DFT results

PBE0@PBE gives triclinic Al5InAs3P3 in P1 (ε_[100] = +1.2%, uniaxial) a calculated Eg of 2.75 eV. DFT-LDA gives Cr2CN in P4/mmm (at 8 GPa) a calculated Eg of 0.00 eV. HSE gives wurtzite SiC (wurtzite input cell) a calculated Eg of 3.27 eV. Measurements on it find a band gap of 3.33 eV (2H). r²SCAN predicts that hexagonal ordered Na0.5Li0.5Se in P63/mmc has a calculated Eg of 0.77 eV. PW91 gives trigonal Au5Cu3Sn8 in P-3m1 a calculated Eg of 0.00 eV. r²SCAN gives trigonal TaWSi2C4 in P3m1 a calculated Eg of 0.00 eV. revPBE gives a 2D slab of YCI (-1.2% equibiaxial in-plane strain) a calculated Eg of 0.00 eV. mBJ gives anatase HfO2 in I41/amd a calculated Eg of 6.07 eV. Experimentally, HfO2 (phase not stated) has a band gap of 5.6 eV. HSE06+D3(BJ) predicts that rhombohedral SrSn2As2 in R-3m (ε_biax = -1.6% in the (0001) plane) has a calculated Eg of 0.00 eV. r²SCAN+rVV10 gives a 2D slab of GeSb2Se4 a calculated Eg of 0.28 eV. GW (G0W0 from PBE) predicts that hexagonal WS2 in P63/mmc (ε_[11-20] = +1.2%, uniaxial) has a calculated Eg of 1.34 eV. In experiments on unstrained WS2 (2H, P63/mmc), the band gap is 1.4 eV (bulk, indirect). HSE predicts that tetragonal ordered Hf0.5Ti0.5O2 in P-421m (ε_biax = +2.4% in the (001) plane) has a calculated Eg of 3.96 eV. Experimentally, Hf0.5Ti0.5O2 (orthorhombic, Pbcn) has an optical gap of 3.42 eV (nanostructure, nanocrystalline sputtered film, allowed indirect transition, optical transmission). GGA-PBE gives orthorhombic TaNbO5 in Pmn21 (ε_biax = +1.5% in the (010) plane) a calculated Eg of 1.80 eV. HSE06@PBE gives tetragonal CaC2 in I4/mmm a calculated Eg of 2.44 eV. GGA-PBE gives tetragonal NaLaZr2O6 in I-42m (ε_biax = -1% in the (001) plane) a calculated Eg of 3.72 eV. r²SCAN+rVV10 gives SnGeO2S2 in Cmmm (at 8 GPa) a calculated Eg of 0.00 eV. GGA-PBE predicts that SnSTe in P-6m2 has a calculated Eg of 0.00 eV. GGA-PBE predicts that MnCoSb2As2 in Pm (+3.6% shear strain between [010] and [001]) has a calculated Eg of 0.00 eV. GW (G0W0 from PBE) gives MgAgAs-type TiPtGe a calculated Eg of 1.28 eV. GGA-PBEsol gives Ag4Cu5Sn2Sb in Cm (-4.5% biaxial strain in the (001) plane) a calculated Eg of 0.00 eV. RPBE predicts that B2 RhAl in Pm-3m has a calculated Eg of 0.00 eV. DFT-LDA gives orthorhombic HfSnO4 in P21212 (remark: doubtful: it relaxed to a cell whose proportions differ from the given one's by over 8%) a calculated Eg of 2.71 eV. GGA-PBEsol gives HfMoP2 in Imm2 (-1.6% uniaxial strain along [001]) a calculated Eg of 0.00 eV. GLLB-SC gives wurtzite ZnS in P63mc (ε_biax = +1% in the (0001) plane) a calculated Eg of 3.71 eV. As measured, unstrained ZnS (2H, P63mc) has a band gap of 3.91 eV (2 K, gap at Gamma). GGA-PBE gives Fe2SeTe in P-6m2 (on the lattice of Cd2SeTe) a calculated Eg of 0.00 eV. GGA-PBE predicts that hexagonal ordered TiTe0.25S0.75 in P-6m2 (under +3% shear between [1-100] and [11-20]) has a calculated Eg of 0.00 eV. HSE gives zinc-blende BP in F-43m (+2.25% biaxial strain in the (001) plane) a calculated Eg of 1.58 eV. Experimentally, unstrained BP (F-43m) has a band gap of 2.2 eV (powder, optical spectroscopy). WC predicts that CuPt-ordered GaP0.5As0.5 (ε_biax = +2% in the (0001) plane) has a calculated Eg of 0.56 eV. Experiment gives unstrained GaP0.5As0.5 (alloy, F-43m) a band gap of 2.0 eV (300 K). LAK gives monoclinic Ni3Sn2Sb2 in C2/m a calculated Eg of 0.00 eV. DFT-LDA predicts that tetragonal Y2O2Se in I4/mmm has a calculated Eg of 2.17 eV. HSE06@PBE gives trigonal Mg2AsCl in P3m1 (ε_biax = +1.2% in the (0001) plane) a calculated Eg of 2.08 eV. RPBE predicts that trigonal HfWVC3 in P-3m1 (P-3m1 configuration, 0% heteroatomic pairs) has a calculated Eg of 0.00 eV.